rhombohedral Zr₄Y₃O₁₂F [R3] by HSE06 -> computed energy band gap 5.93 eV
BaMgTe2 [Pnma] by r2SCAN -> bulk modulus B_0 30 GPa
rhombohedral MoWO₆ [R3] by r2SCAN+U -> magnetization M 0.00 μB per atom
Zn2As2O7 [Fdd2] by HSE06 -> computed direct band gap 4.47 eV, computed band gap including spin-orbit coupling 4.39 eV
luzonite-type GaIn₃As₄ [P4̄3m] by HSE06 -> computed direct band gap 0.58 eV, computed band gap including spin-orbit coupling 0.46 eV; vs expt.: In0.75Ga0.25As (alloy, F-43m): band gap = 0.57 eV (12 K, band-to-band photoluminescence peak); GaIn3As4 (alloy, F-43m): band gap = 0.57 eV (13 K, photoluminescence)
rhombohedral Ga₂Mg₆As₂Se₅ [R3̄m] by r2SCAN+rVV10 -> computed direct band gap 2.00 eV
orthorhombic NaLaTi₂O₆ (sodium lanthanum titanate) [Cmcm] by r2SCAN -> electronic part of the relative permittivity at the r²SCAN level 5.81
PbSiO4 [I41/amd] by G0W0@r2SCAN (with r2SCAN's spin-orbit coupling added) -> computed lowest direct energy gap at the G0W0 level including spin–orbit interaction 2.16 eV, computed energy difference between the lowest direct and fundamental quasiparticle gaps (G₀W₀ including spin–orbit coupling) 0.00 eV
triclinic Mo₂AlCuO₈ [P1̄] by r2SCAN -> crystal density 2.86 g/cm3, signed distance to the hull of all other phases (positive above) 44 meV atom⁻¹, cohesive energy (E_coh) 5.57 eV per atom
Ti4Au2SiC2 [P63/mmc], (0001) surface by RPBE -> energy of oxygen adsorption with the revised Perdew–Burke–Ernzerhof (RPBE) functional 2.57 eV
TlCu16Al15Te16S16 [P1] by B3LYP -> computed energy band gap 1.93 eV
cubic Cu₃CsGe₄Si₃S₁₂ [P4̄3n] by r2SCAN+rVV10 -> V/N 21.1 Å³ per atom